First-principles data

BiB₃O₆ (C2) / r²SCAN+rVV10 / calculated band-gap energy: 4.3 eV; vs measured: band gap 4.55 eV (single crystal)
NaCuMnGeO₄ (I-4) / r²SCAN+U / calculated band-gap energy: 1.0 eV
Cu₃InO₃ (P2/c) / r2SCAN / calculated band-gap energy: 0.0 eV
Nb₁₁Tc₇O₅₂ (P3) / r2SCAN / calculated band-gap energy: 1.6 eV
BaCoO₂ (I-42d) / HSE06 / calculated band-gap energy: 3.6 eV
BaS3O9 (P2/c) / HSE06 / calculated band-gap energy: 4.6 eV
Cu₈Al₄CrGeO₁₄ (Cm) / r²SCAN+U / calculated band-gap energy: 1.2 eV
ScF₃ (Pm-3m) / HSE06 / calculated band-gap energy: 8.8 eV